| formula | symmetry | functional | remark | result | experiment |
|---|---|---|---|---|---|
| Ga<sub>2</sub>RhHf<sub>2</sub> | P4/mbm | DFT (r2SCAN) | - | λ at the reflectance dip 580 nm; R at the reflectance dip 45 % | - |
| TaOSCl<sub>7</sub> | Pnma | r²SCAN+rVV10 | - | energy above hull (E<sub>hull</sub>) 0.0 meV/atom; atomisation energy per atom 3.63 eV/atom; ρ<sub>calc</sub> 3.12 g cm⁻³; DFT+SOC formation energy -1.281 eV/atom | - |
| V<sub>3</sub>Ge | P4/mmm | DFT (r2SCAN) | - | CIE 1976 lightness 81; CIELAB a* -1; CIELAB yellow-blue coordinate b* 3; C* value in CIELAB color space 3 | - |
| CuF2 | P42/mnm | r²SCAN+U | - | maximum sphere-projected spin moment 0.80 μ_B; mean spin splitting ⟨ΔE<sub>s</sub>⟩ of the filled bands (topmost 1 eV) 0.092 eV; mean spin-splitting energy over the first 1 eV of the unoccupied bands 0.063 eV; stabilization energy of the best altermagnetic state over the best competing magnetic state 2.3 meV per magnetic atom | CuF2 (P21/c): ordered moment 0.75 μB (for Cu, at 1.9 K, by neutron diffraction, on a powder) |
| Au<sub>3</sub>Ca<sub>2</sub> | Cmcm | DFT (r2SCAN) | - | small-sphere absorption in water over the 400–700 nm range 26 μm²/μm³; small-sphere absorption in water over the 700–1350 nm range 11 μm²/μm³ | - |
| Co4GeB | Pnma | DFT (r2SCAN) | - | average atomic basin volume of cobalt from Bader analysis 10.3 Å3; average atomic basin volume of germanium from Bader analysis 13.1 Å3; average atomic basin volume of boron from Bader analysis 7.4 Å3 | - |
| Ba3Ga2 | C2/c | DFT (r2SCAN) | - | bare conduction-electron plasma energy E<sub>p</sub> 1.55 eV; unscreened plasma energy (minimum over polarisation directions) 1.37 eV; lowest plasmon frequency 8.73 eV; plasmonic quality factor −ε<sub>1</sub>/ε<sub>2</sub> at 633 nm 0.04; solar absorptance α<sub>s</sub> (opaque) 49 %; T<sub>vis</sub> of a 10 nm film 35 % | - |
| Pd2AgZn2 | P4/mbm | DFT (r2SCAN) | - | Im ε<sub>inter</sub> at ħω = 3 eV 9.9; Im ε<sub>inter</sub> at ħω = 5 eV 4.0 | - |
| Zn<sub>3</sub>Pt<sub>4</sub>Fe | Pmma | DFT (r2SCAN) | - | orbital-resolved DOS at E<sub>F</sub> for Fe 3d (eV⁻¹ per Fe atom) 0.69; orbital-resolved DOS at E<sub>F</sub> for Pt 5d (eV⁻¹ per Pt atom) 0.22; orbital-resolved DOS at E<sub>F</sub> for Zn 3d (eV⁻¹ per Zn atom) 0.008 | - |
| Na5GaGe2 | P21/m | DFT (r2SCAN) | - | bandgap pressure coefficient α<sub>P</sub> 106 meV/GPa; calculated volume deformation potential of the band gap a<sub>V</sub> -2.26 eV; calculated rate of change of the minimum vertical gap with the natural logarithm of volume -0.03 eV; K 21.4 GPa | - |
| hexagonal Laves phase V<sub>2</sub>Zr | - | DFT (r2SCAN) | elastically unstable | second-order elastic constant C<sub>11</sub> 118 GPa; second-order elastic constant C<sub>12</sub> 133 GPa; second-order elastic constant C<sub>13</sub> 90.0 GPa; second-order elastic constant C<sub>33</sub> 136 GPa; second-order elastic constant C<sub>44</sub> 12.0 GPa | - |
| C<sub>10</sub>H<sub>11</sub>N<sub>3</sub>O<sub>5</sub> | P-1 | r²SCAN+rVV10 | - | C–C nearest-neighbor distance 1.38 Å | - |
| Bi<sub>4</sub>SiSe<sub>7</sub> | P-3m1 | hybrid DFT (HSE06) | - | calculated minimum direct energy gap 0.80 eV; calculated energy gap including spin-orbit interaction 0.22 eV; calculated smallest direct gap including spin–orbit coupling (SOC) 0.22 eV | - |
| Pt<sub>5</sub>Rh<sub>2</sub>Ti | Pbam | DFT (r2SCAN) | - | density of states at the Fermi level 0.90 per eV per atom | - |
| ordered Hf<sub>2.5</sub>Ti<sub>0.5</sub>In<sub>2</sub> | P4/mmm | DFT (r2SCAN) | - | bare conduction-electron plasma energy E<sub>p</sub> 4.02 eV; unscreened plasma energy (minimum over polarisation directions) 1.85 eV; lowest plasmon frequency 14.34 eV; solar absorptance α<sub>s</sub> (opaque) 45 %; T<sub>vis</sub> of a 10 nm film 25 %; energy width ΔE of the hyperbolic window 0.00 eV | - |
| ReRb<sub>2</sub>Cs<sub>3</sub>O<sub>6</sub> | C2/m | DFT (r2SCAN) | - | m<sub>h</sub>* along [101] 2.9 m_e; m<sub>h</sub>* along [10−1] 12 m_e; hole effective mass along the b axis 32 m_e | - |
| MoNb<sub>3</sub>Sr<sub>4</sub>O<sub>12</sub> | Im-3m | r²SCAN+U | - | zz component of the Sr electric-field-gradient tensor in its principal axis system -0.42 ×10²¹ V/m²; asymmetry parameter of the electric field gradient at Sr 0.00; magnitude of e²qQ/h at the Sr site 3.09 MHz; position of the highest-frequency peak in the strontium NQR spectrum 0.515 MHz; zz component of the Nb electric-field-gradient tensor in its principal axis system -4.10 ×10²¹ V/m²; asymmetry parameter of the electric field gradient at Nb 0.00 | - |
| Ni<sub>4</sub>Mn<sub>2</sub>Zr<sub>3</sub> | P-1 | DFT (r2SCAN) | - | shortest Mn–Ni bond length 2.47 Å; shortest Zr–Ni bond length 2.87 Å; shortest Zr–Mn bond length 2.89 Å | - |
| Bi2SbS4Cl | C2/m | r²SCAN+rVV10 | - | volume 23.8 Å³/atom | - |
| WC-type ZrTe | - | hybrid DFT (HSE06) | - | calculated energy gap including spin-orbit interaction 0.00 eV | - |
| ordered BaSb<sub>0.5</sub>As<sub>0.5</sub> | Cm | r²SCAN+rVV10 | - | calculated energy gap including spin-orbit interaction 0.00 eV | - |
| HfHCl3 | Ima2 | hybrid DFT (HSE06) | - | calculated minimum direct energy gap 5.20 eV; calculated energy gap including spin-orbit interaction 4.90 eV; calculated smallest direct gap including spin–orbit coupling (SOC) 5.17 eV | - |
| Sn<sub>2</sub>W<sub>3</sub>V<sub>3</sub> | R32 | DFT (r2SCAN) | - | ε′(633 nm) 2.3; ε<sub>2</sub> at 633 nm 33 | - |
| AuFeF<sub>6</sub> | R-3 | r²SCAN+U | - | μ<sub>0M</sub> 0.32 T | - |